First-principles data

Task: estimate the r2SCAN result for a (112̄0)-oriented surface of hexagonal LaSF [P6̄m2, No. 187] (film 16.4 angstroms in thickness).
Answer: surface formation energy 0.9 J/m²

Q: What does r2SCAN give for orthorhombic SrYAgSSe₂ [Cmcm, No. 63]?
A: The E_form is -1.8 eV/atom.

Q: What does HSE06 give for Zn substituting for Cu (site 3 of 6) in AgCu2 [Cm] (1 in 24)?
A: The ΔE_sub is -0.3 eV.

Task: estimate the r2SCAN+rVV10 result for the As(S) defect (site 7 of 7) in trigonal W₃SnS₇Se [P3m1, No. 156] (1-in-21 replacement).
Answer: unit-cell edge length a 3.298 Å, unit-cell edge length c 24.83 Å, average nearest-neighbor distance at the 3-coordinate dopant site 2.547 Å and change in average atomic volume 0.188 %

Q: What does HSEsol give for a (112̄0)-oriented surface of hexagonal ScTiSnN [P6₃mc, No. 186] (film 7.9 angstroms in thickness) (remark: doubtful: it includes the strain energy of another functional's geometry)?
A: The surface formation energy is 1.6 J/m².

Q: What does r2SCAN give for Pb substituting for Mg in MgPt5P [P4/mmm] (1 in 4)?
A: The density of electronic states g(E) within roughly 0.4 eV on either side of the Fermi level is 0.297 states/eV per atom.

Task: estimate the WC result for trigonal ZrTi₂Pt₉ [P3̄m1, No. 164].
Answer: density of electronic states g(E) within roughly 0.4 eV on either side of the Fermi level 0.621 states/eV per atom

Q: What does r2SCAN+rVV10 give for a 2D form of monoclinic CoCl₃ [C2/m, No. 12] (thickness of 3 layers)?
A: The average nearest-neighbour interatomic distance is 2.238 Å, the geometric thickness (center to center of the outermost atoms) is 13.83 Å and the average interlayer distance d is 5.649 Å.

Q: What does PBEsol give for orthorhombic CaMg₄Ir [Pmma, No. 51]?
A: The density of electronic states g(E) within roughly 0.4 eV on either side of the Fermi level is 0.502 states/eV per atom.

Task: estimate the TM result for the Cd(Hg) defect in tetragonal RhHg₂ [P4/mmm, No. 123] (1-in-16 replacement) (remark: doubtful: it includes the strain energy of another functional's geometry).
Answer: ΔE_sub -0.1 eV

Task: estimate the PBEsol result for tetragonal CrMn₂Co [P4/mmm, No. 123] (remark: doubtful).
Answer: frequency of the lowest Γ-point optical mode (negative values denote imaginary frequencies) 184.1 cm⁻¹

Task: estimate the LDA result for a (110) thin film of Sc₂HfGa (about 9 Å thick, orientation given in the ordered crystal's axes, with lead in place of the outermost gallium).
Answer: work function 4.2 eV

Q: What does HSEsol give for orthorhombic Rb₂Au₂SeTe [Amm2, No. 38] (remark: doubtful: the cells may differ in a second way, such as a distortion that only some of them made, so their differences needn't come from the stated change)?
A: The calculated electronic band gap is 2.5 eV.

Task: estimate the rev-vdW-DF2 result for tetragonal Na₂CdSiSe₄ [I4̄, No. 82].
Answer: calculated electronic band gap 1.9 eV

Task: estimate the PBEsol result for a (100)-oriented surface of monoclinic Ca₃HfZr₂N₆ [C2/m, No. 12] (film 14.1 angstroms in thickness).
Answer: surface formation energy 1.1 J/m²

Task: estimate the HSE06 result for the P(In) defect in chalcopyrite AgInSe₂ [I4̄2d, No. 122] (1-in-10 replacement).
Answer: calculated largest energy gap near the Fermi level 0.976 eV and calculated energy of the lowest unoccupied state relative to the highest occupied state 0.976 eV
As measured, undoped AgInSe2 (I-42d) has a band gap of 1.2 eV (powder, optical band gap).

Q: What does PBEsol give for the Al(Cd) defect (next to 1 S, 1 Se and 2 Te) in orthorhombic Cd₄SSe₂Te [Pma2, No. 28] (1-in-16 replacement)?
A: The calculated largest energy gap near the Fermi level is 0.473 eV and the calculated energy of the lowest unoccupied state relative to the highest occupied state is 0.000 eV.

Task: estimate the r2SCAN result for a neutral Mn vacancy in MnFeGe [P-62m] (27-atom cell, from the pure elements) (remark: doubtful: it includes the strain energy of another functional's geometry).
Answer: formation energy E_f 1.4 eV

Q: What does r2SCAN give for the Au(Cu) defect in tetragonal SrCuGe [P4/nmm, No. 129] (1-in-8 replacement)?
A: The ΔE_sub is -0.3 eV.

Q: What does r2SCAN give for the (100) surface of Mg2Pd5Al [Pbam] (13.5 Å film)?
A: The surface formation energy is 1.6 J/m².

Task: estimate the PET-OMat-S (machine-learned potential) result for the Zn(Ag) defect in hexagonal SrAg₂Al₃ [P6/mmm, No. 191] (1-in-12 replacement).
Answer: ΔE_sub 0.1 eV

Task: estimate the PBEsol result for the Zn(Cu) defect (site 1 of 2) in tetragonal Sc₄CoCu₃ [P4/mmm, No. 123] (1-in-12 replacement).
Answer: density of electronic states g(E) within roughly 0.4 eV on either side of the Fermi level 0.775 states/eV per atom, spin polarization near EF -1.27 % and highest spin moment of any atom 0.537 μB

Task: estimate the BEEF-vdW result for tetragonal SmNi₂B₂C [I4/mmm, No. 139].
Answer: density of electronic states g(E) within roughly 0.2 eV on either side of the Fermi level 1.261 states/eV per atom, spin polarization near EF 73.31 % and highest spin moment of any atom 5.294 μB

Task: estimate the r2SCAN result for a (001)-oriented surface of monoclinic FeNb₂O₆ [C2/m, No. 12] (film 6.0 angstroms in thickness).
Answer: net magnetic moment μ 0.4 μB/atom